With MACE-MPA-0 (machine-learned potential), we obtain for YScCu (P4/nmm) (remark: without LO-TO splitting) a highest optical phonon frequency at Γ of 203 cm-1.
Calculations on Ti3Ru4Al (Pmmm) with PBEsol yield an electron-phonon mass enhancement parameter λ of 0.133 and a mean free path of electrons at room temperature of 23.27 nm.
With LDA, we obtain for Rb4TeSe (P4/mmm) a bulk elastic modulus of 16 GPa.
Calculations on Hg6SSe5 (P3m1) with HISS yield a calculated Eg^dir of 0.212 eV.
Calculations on ZrTi2CuGa2 (I4/mmm) with MACE-MPA-0 (machine-learned potential) yield a frequency of the lowest Γ-point optical mode (negative values denote imaginary frequencies) of 80.64 cm-1.
Calculations on Y3As2 (R-3m) with PET-OMat-S (machine-learned potential) yield a C44 of 26.67 GPa, a Poisson's ratio (Voigt–Reuss–Hill average) of 0.263, an aggregate compressional wave velocity VP of 4.379 km s⁻¹, a transverse elastic wave velocity in the polycrystal of 2.482 km s⁻¹ and an elastic-constant Debye temperature TD of 271.0 K.
With HSE06, we obtain for YZn6Sb (P4/mmm) a calculated electronic band gap of 0.00 eV.
Calculations on Ta3Nb4 (I4/mmm) (-2.4% biaxial strain in the (001) plane, other dimensions held) with HISS+SOC yield a calculated electronic band gap of 0.00 eV.
Calculations on scheelite ScVO4 with PBEsol yield a bulk elastic modulus of 172 GPa. Measurements on ScVO4 (zircon, I41/amd) find a bulk modulus of 178 GPa (300 K, high-pressure powder XRD).
With PBEsol, we obtain for Ti2PtNiCu2Al2 (P-4m2) a bulk elastic modulus of 172 GPa.
Calculations on TiGe (Cmcm) with MACE-MPA-0 (machine-learned potential) yield a heat of formation of -0.60 eV per atom.
With OFR2, we obtain for ZrVNb2N4 (P3m1) a density of states N(E) averaged over approximately EF ± 0.2 eV of 0.267 states/eV per atom.
With r2SCAN, we obtain for CaAu2GaAl (I-4m2) (on the lattice of CaZn2GaAl) a calculated electronic band gap of 0.00 eV.
With PBEsol, we obtain for CuAlI4 (I-4) an electron band mass of 0.35 m₀.
With r2SCAN, we obtain for MgPd2Al (Fm-3m) a density of states N(E) averaged over approximately EF ± 0.2 eV of 0.357 states/eV per atom, a mean Fermi velocity ⟨vF⟩ of 9.772 10⁵ m/s, an isotropically averaged Drude plasma energy of 8.218 eV and an orientation-averaged ρλ product of 7.749 10⁻¹⁶ Ω m².
Calculations on monoclinic AlNbO4 (-2% biaxial strain in the (001) plane) with PET-MAD-S 1.6+D3(BJ) (machine-learned potential) yield an E_strained − E_unstrained of 11.96 meV atom⁻¹ and an average in-plane stress (tensile positive) of -8.400 GPa.
With PBEsol, we obtain for Pd (Fm-3m) (+1.6% uniaxial strain along [111]) an ab-plane electron-phonon resistivity at room temperature of 7.790 uOhm cm, a phonon contribution to the c-axis resistivity at room temperature of 8.531 uOhm cm, an electron-phonon mass enhancement parameter λ of 0.334 and a mean free path of electrons at room temperature of 7.615 nm. In the lab, unstrained Pd (Fm-3m) shows a resistivity of 10.54 μΩ cm (293 K) and a resistivity of 10.8 μΩ cm (bulk value).
Calculations on laitakarite (Bi4Se2S) with r²SCAN+rVV10 yield a heat of formation of -0.32 eV per atom.
Calculations on ZnIn3AsS4 (P1) with HISS yield a frequency of the lowest Γ-point optical mode (negative values denote imaginary frequencies) of 73.42 cm-1.
Calculations on NaSrTeI (R3m) with r2SCAN yield an average volume per atom of 37.1 Å3/atom.
Calculations on CrFe4Pt (F-43m) with r²SCAN+rVV10 yield a heat of formation of 0.13 eV per atom.
With MACE-MPA-0 (machine-learned potential), we obtain for Ag4Cu4BiSb3 (P-43m) a heat of formation of 0.06 eV per atom.
Calculations on ZrAgAl (P-6m2) (+1.5% uniaxial strain along [0001], other dimensions held) with BLYP yield a density of states N(E) averaged over approximately EF ± 0.2 eV of 0.733 states/eV per atom, a mean Fermi velocity ⟨vF⟩ of 3.337 10⁵ m/s, an E_strained − E_unstrained of 1.626 meV atom⁻¹ and a uniaxial stress σ (positive in tension) of 1.708 GPa.
With LDA, we obtain for HfZrCSb (P63mc) an average volume per atom of 16.9 Å3/atom.